Simulation summary

The V_Al× defect (site 2 of 4) in WPt6Al6 (Cm) (26-atom cell) was studied in PBE, where its DOS within ~0.4 eV of E_F equals 0.430 states/eV per atom.
In the lab, KCl (Fm-3m) shows a formation enthalpy of -436.75 kJ/mol (298.15 K). Within PBE, potassium chloride is found to have a formation energy from the elements of -2.00 eV per atom.
Within PBEsol, the (110) face of ScTaRu2 (Fm-3m) (4.4 Å film) is found to have a mean nearest-neighbor separation of 2.549 angstrom, a z_max − z_min of the slab's atomic positions of 2.726 angstrom and a min. internuclear distance of 2.482 angstrom.
The (100) face of Ti2IrNiGe2 (Pmn2_1) (5.8 Å film) was studied in r²SCAN, where its surface energy σ equals 2.18 J m-2.
Within PBE, the (110) face of rock salt lead(II) selenide (Fm-3m) (17.5 Å film) (remark: doubtful: it includes the strain energy of another functional's geometry) is found to have a surface energy σ of 0.30 J m-2.
ordered Sn0.25Si0.75 (Cmcm) was studied in PBE, where its DOS within ~0.4 eV of E_F equals 0.176 states/eV per atom.
The I_Se defect (site 1 of 3) in ordered WSe1.5Te0.5 (P-3m1) (1 in 18) was studied in PBE (remark: doubtful: the moment doesn't fit the electron count, so bands are partly filled on this k-mesh), where its net spin magnetic moment per cell equals 0.557 μB and its largest local spin magnetic moment μ_spin equals 0.086 μB.
Within r²SCAN, the Pt_Fe defect in KFe2As2 (I4/mmm) (1 in 10) (remark: doubtful) is found to have a DOS within ~0.4 eV of E_F of 0.425 states/eV per atom, a spin polarisation of the electronic states near the Fermi level of -0.77 %, a net spin magnetic moment per cell of 1.722 μB and a largest local spin magnetic moment μ_spin of 2.371 μB.
The O_i× defect in Li2Sr2Mg2O5 (P-3m1) (33-atom cell) was studied in HSE06@PBE, where its theoretical largest energy gap near the Fermi level equals 4.928 eV and its theoretical electronic gap between occupied and empty levels equals 4.928 eV.
In experiments on TaGe2 (P6222), the band gap is 0 eV (C40, a metal, no gap). Within rSCAN, CrSi2-type tantalum digermanide is found to have a theoretical E_g of 0.00 eV.
The (001) face of η-AuSn4 (Ccce) (6.7 Å film) was studied in SevenNet-0 (machine-learned potential), where its surface energy σ equals 0.22 J m-2.
Measurements on BN (P-6m2) find an optical gap of 6.1 eV (film, 1 layer, 10 K, deep-UV reflectance and photoluminescence). Within HSE03, a nanosheet of boron nitride (P-6m2) (4 layers) is found to have a theoretical E_g of 5.40 eV.
A (10-10) thin film of lithium chloride (about 14 Å thick, with I for the outermost Cl) was studied in HSE06@PBE, where its E_vac − E_VBM equals 6.31 eV.
Within PET-MAD-S 1.6 (machine-learned potential), Zr8SiCN6 (C2/m) is found to have a θ_D from the mean sound velocity of 594.6 K.
Within PET-OMAD-S (machine-learned potential), SrZn2Cu3 (P6/mmm) is found to have a mean atomic volume of 16.3 Å^3/atom.
Within r²SCAN, the (110) surface of WAs2 (C2/m) (12.4 Å film) (remark: doubtful: it includes the strain energy of another functional's geometry) is found to have a surface energy σ of 1.09 J m-2.